Simulation summary

According to DFT (PBEsol), rhombohedral InVO3 in R3c, No. 161 (-3.6% strain along [0001], no Poisson relaxation) has a density of states N(E) averaged over approximately E_F ± 0.2 eV of 0.561 states/eV per atom, a spin polarization near E_F of 94.74 %, a maximum atom-resolved spin moment of 1.410 Bohr magnetons and a uniaxial tensile stress (negative in compression) of -6.798 GPa. According to WC, rhombohedral CoNiSi2As2 in R3m, No. 160 (sheared by +1.2% between the [1-100] and [11-20] axes) has a density of states N(E) averaged over approximately E_F ± 0.2 eV of 0.449 states/eV per atom. According to r2SCAN meta-GGA, calcite-type GaBO3 (ε_biax = +2.4% in the (0001) plane) (remark: doubtful: two programs disagree under PBEsol) has a strain energy E_s of 15.51 meV atom⁻¹. According to DFT (PBEsol), trigonal ordered Mg0.75Zn0.25O in P3m1, No. 156 (ε_biax = -1.5% in the (11-20) plane) has a unit-cell parameter a of 3.261 angstrom, a c of 10.03 angstrom, a calculated density of 3.580 g/cm³, a mean distance to the closest neighbouring atom of 1.967 angstrom, a minimum first-shell distance around O of 1.958 angstrom and a first-shell O bond distance (max.) of 1.993 angstrom. At the DFT (PBEsol) level, rhombohedral NaLiTa2O6 in R3, No. 146 shows an electron effective mass m* of 0.87 m_0. At the MACE-MPA-0 (machine-learned potential) level, orthorhombic Mo5Cr2 in Fmmm, No. 69 shows an atomic volume of 14.7 Å³ per atom. At the rigid-ion Morse (force field) level, trigonal ordered Mg0.25Zn0.75O in P3m1, No. 156 (-3.6% biaxial (0001) strain at constant perpendicular cell length) shows a strain energy E_s of 35.17 meV atom⁻¹ and a mean in-plane stress σ_∥ (positive = tensile) of -14.51 GPa. At the PBE+D3(BJ) level, CdPTe3 in C2/m (remark: doubtful) shows a harmonic average of the effective mass of holes over crystal directions of 0.415 m_0. At the MACE-MPA-0 (machine-learned potential) level, tetragonal Ni9Pt2Mn in P4/mmm, No. 123 shows a compression modulus of 202 GPa. According to PET-MAD-S 1.6+D3(BJ) (machine-learned potential), trigonal Te in P3121 (-0.75% biaxial strain in the (11-20) plane) (remark: without LO-TO splitting) has a top zone-centre optical mode of 136 cm-1. Measurements on unstrained Te (P3121) find a highest zone-centre phonon of 141.2 cm⁻¹ (powder, Raman). At the DFT (PBEsol) level, sarcopside-type Ni3P2O8 (uniaxially strained by +3% along [010]) shows a unit-cell parameter a of 5.733 angstrom, a lattice parameter b of 4.804 angstrom, a c of 9.957 angstrom, a calculated density of 4.433 g/cm³, a mean distance to the closest neighbouring atom of 1.662 angstrom and a minimum first-shell distance around Ni of 1.986 angstrom. As measured, Ni3P2O8 (P21/c) has a = 5.83, b = 4.7, c = 10.107 Å (diffraction, on the paper's own axes). According to PET-OMat-S (machine-learned potential), trigonal PtAgSn2 in P-3m1, No. 164 has an atomic volume of 22.7 Å³ per atom. At the DFT-LDA level, orthorhombic In4NAs3 in Pmm2, No. 25 (ε_biax = -2% in the (010) plane) shows a density of states N(E) averaged over approximately E_F ± 0.2 eV of 0.060 states/eV per atom, a strain energy E_s of 7.869 meV atom⁻¹ and a mean in-plane stress σ_∥ (positive = tensile) of -2.562 GPa. According to MACE-MPA-0 (machine-learned potential), orthorhombic RuB2 in Pmmn, No. 59 (ε_biax = +2.4% in the (001) plane) has a strain energy E_s of 15.27 meV atom⁻¹ and a mean in-plane stress σ_∥ (positive = tensile) of 10.56 GPa. At the PET-OMat-S+D3(BJ) (machine-learned potential) level, Mg4SSeTe2 in Pm shows a lowest ω_opt(Γ) (< 0 if imaginary) of 29.92 cm-1. According to r2SCAN meta-GGA, K2TaSbO6 in Fm-3m (at 9 GPa) has a calculated energy gap of 3.80 eV. At the DFT (PBE) level, orthorhombic HfMoO4F2 in Pmmm, No. 47 (at 2 gigapascals) (remark: doubtful) shows a unit-cell parameter a of 3.882 angstrom, a lattice parameter b of 4.097 angstrom, a c of 7.845 angstrom and an average Hf-site bond length (6 nearest neighbors) of 2.033 angstrom. At the DFT (PBEsol) level, rhombohedral LaScO3 in R-3c, No. 167 shows a calculated minimum direct band gap of 4.024 eV. Experiment gives LaScO3 (Pnma) a band gap of 6.0 eV (onset of optical conductivity). According to DFT (PBE), hexagonal Hf7V in P-6m2, No. 187 (ε_biax = +2% in the (0001) plane) (remark: doubtful: the average over energy may be far from the value at the Fermi level itself, and can even change the other way) has a density of states N(E) averaged over approximately E_F ± 0.2 eV of 1.186 states/eV per atom. At the DFT (PBE) level, tetragonal MnFePtNi in P4mm, No. 99 (remark: doubtful: it includes the strain energy of another functional's geometry) shows a formation energy from the elements of -0.14 eV atom⁻¹. According to MACE-MPA-0 (machine-learned potential), WZ GaAs has a Hill shear modulus of 31.75 GPa, a Young's modulus (Voigt–Reuss–Hill average) of 82.06 GPa and a relative energy vs. the sphalerite-type polymorph of -0.04 meV atom⁻¹. Measurements on GaAs (F-43m) find a shear modulus of 46.6 GPa and a Young's modulus of 117 GPa. At the HSE06 hybrid DFT level, a two-dimensional structure of GeBiSbTe4 shows a calculated energy gap of 0.55 eV. At the DFT (PBEsol) level, rhombohedral ZnGaPS in R3m, No. 160 (-1.5% biaxial (0001) strain at constant perpendicular cell length) shows a static ε_r of 10.6. According to GFN1-xTB (tight binding), hexagonal ordered WS0.5Se1.5 in P-6m2, No. 187 (P-6m2-type order, 15% pairs of dissimilar atoms) has an atomic volume of 18.3 Å³ per atom.